Ba3ZrRu2O9 [P63/mmc], -1.2% biaxial strain in the (0001) plane by PET-OMAD-S (machine-learned potential) → cell volume per atom 13.4 Å3/atom [observed: unstrained Ba3ZrRu2O9 (P63/mmc): volume 13.76 Å³/atom (diffraction)]